Formula; Symmetry; Theory; Remark; Mean atomic volume [Å³/atom]; experiment
Ru2Sr3O7; #139; MACE-MPA-0 (machine-learned potential); -; 13.5; volume = 12.96 Å³/atom (diffraction)
Zr2TiO6; #21; GGA-PBEsol; -; 23.2; -
Hf2FeKO6; #38; GGA-PBEsol; not the ground state; 13.7; -
PtCo; #194; EAM (force field); -; 12.9; PtCo (P4/mmm): volume = 13.34 Å³/atom (diffraction)